First-principles data

Within r2SCAN+D3(BJ), Sc2S2Se [R-3m] is found to have a m_e* of 0.82 m_e. W [Fd-3m] was studied in EAM (force field), where its average volume per atom equals 16.9 Å^3/atom. Experiment gives W (Im-3m) a volume of 15.85 Å³/atom (diffraction). WNi₈ [I4/mmm, tetragonal] ([100] axis strained uniaxially by -2.4%) was studied in N12, where its electronic density of states near the Fermi level (within about 0.2 eV) equals 1.094 states/eV per atom, its E(ε) − E(0) equals 5.649 meV atom⁻¹ and its uniaxial stress (tension positive) equals -7.082 GPa. Cs₄TaNb₃N₈ [P4̄, tetragonal] was studied in TASK, where its reciprocal of the direction-averaged inverse hole effective mass equals 0.705 m_e and its median optical transition energy equals 5.788 eV. Within DFT-PBEsol, Mg₆TiS₈ [Fm3̄m, cubic] is found to have a C12 of 37.34 GPa, a C44 of 42.23 GPa, a Poisson's ratio (Voigt–Reuss–Hill average) of 0.236, a polycrystalline longitudinal elastic wave velocity v_l of 6.824 km/s, a polycrystalline shear wave velocity of 4.013 km/s and an elastic-constant Debye temperature T_D of 503.6 K. Within PET-OMat-S (machine-learned potential), PbCdSnTe₃ [P3m1, trigonal] (+3.6% biaxial strain in (0001), no Poisson relaxation) is found to have an E(ε) − E(0) of 18.53 meV atom⁻¹ and a mean in-plane stress (negative in compression) of 2.140 GPa. Within DFT-r2SCAN, CsGeSbI₆ [P312, trigonal] is found to have a B_0 of 10 GPa. C₄H₁₁NO₂S [Pmn2₁, orthorhombic] (+1.12% shear, axes [100] and [001]) was studied in GW (G₀W₀@HSE06), where its calculated bandgap energy equals 9.37 eV.